First-principles data

Sn$_{2}$CdMgAs$_{4}$ in I-4 by HSE06@PBE → theoretical smallest direct gap 0.688 eV
molybdic anhydride (MoO$_{3}$), ultrathin sheet, -0.75% in-plane biaxial strain by PBE+SOC → theoretical smallest direct gap 2.366 eV
ordered Mg$_{0.75}$Zn$_{0.25}$S in R-3m, P = 6 GPa by PBEsol → theoretical smallest direct gap 2.186 eV
Al$_{2}$InP$_{3}$ in Pmm2, (010)-plane biaxial strain: -3.6% by HSE06@PBE → theoretical smallest direct gap 1.660 eV
PbSiAs$_{2}$ in R3m, (0001)-plane biaxial strain: +1.5% by HSE06 (remark: doubtful: the step to a band edge, which was taken from another method's bands, may not hold here) → theoretical smallest direct gap 0.461 eV
MoBaS$_{4}$ in I4$_{1}$/a, uniaxially strained by -1% along [001] by HSE06@PBE → theoretical smallest direct gap 2.118 eV
rutile HfO2 in P42/mnm by HSE06 → theoretical smallest direct gap 5.659 eV [lab value: HfO2 (monoclinic, P21/c): smallest direct gap 5.61 eV (powder, 300 K, diffuse reflectance)]
HfSSe, ultrathin sheet by HSE06 → theoretical smallest direct gap 1.455 eV
rutile (titanium(IV) oxide), (001)-plane biaxial strain: +1.5% by GW (G0W0@PBE) → theoretical smallest direct gap 3.070 eV [lab value: unstrained TiO2 (rutile, P42/mnm): smallest direct gap 3.2 eV]
Cr$_{2}$YLaO$_{6}$ in R3, P = 7.5 GPa by PBE → theoretical smallest direct gap 1.544 eV
ordered In$_{0.5}$Ga$_{0.5}$P in P3m1, (0001)-plane biaxial strain: +2.4%, cell clamped out of plane by HSE06@PBE → theoretical smallest direct gap 1.113 eV [lab value: unstrained In0.5Ga0.5P (alloy, F-43m): band gap 1.9 eV (295 K)]
ordered In0.5Ga0.25Al0.25N in Cm, -2% uniaxial strain along [100] by HSE06@PBE → theoretical smallest direct gap 1.764 eV
CuScHfTiO6 in R3 by PBE0 → theoretical smallest direct gap 3.484 eV
Zn$_{2}$Mg$_{2}$S$_{3}$Se in P3m1, (0001)-plane biaxial strain: +0.8% by HSE06 → theoretical smallest direct gap 3.070 eV
GaAlAs2 in P-4m2, on the lattice of GaAlP2 by HSE03 → theoretical smallest direct gap 1.748 eV
ordered Sc$_{0.75}$In$_{0.25}$N in Pm-3m by LDA → theoretical smallest direct gap 0.557 eV
GeSiCSn in Pmn2$_{1}$, uniaxially strained by +1% along [001] by HSE06 → theoretical smallest direct gap 0.869 eV
ordered ZnSe$_{0.5}$Te$_{0.5}$ in P3m1, P = 8 GPa by HSE06@PBE → theoretical smallest direct gap 1.604 eV [lab value: ZnSe0.5Te0.5 (alloy, F-43m) at ambient pressure: band gap 2.12 eV]
ordered WS$_{0.5}$Se$_{1.5}$ in P3m1 by PBE0@PBE → theoretical smallest direct gap 2.494 eV
diantimony triselenide (Sb$_{2}$Se$_{3}$) in Pnma, uniaxial strain ∥ [010]: +1.5%, transverse dimensions constant by HSE06@PBE → theoretical smallest direct gap 1.240 eV [lab value: unstrained Sb2Se3 (orthorhombic, Pnma): smallest direct gap 1.17 eV (298 K)]
NiTiGe half-Heusler by PBEsol → theoretical smallest direct gap 1.355 eV
ScGe$_{2}$SbTe$_{5}$ in P3m1, (0001)-plane biaxial strain: -2% by revTPSS → theoretical smallest direct gap 0.456 eV
orthorhombic perovskite strontium hafnium oxide in Pnma by PBEsol → theoretical smallest direct gap 4.214 eV [lab value: SrHfO3 (Pnma): band gap 6.1 eV (film, spectroscopic ellipsometry)]
GeSiC2 in P3m1 by HSE06@PBE → theoretical smallest direct gap 4.257 eV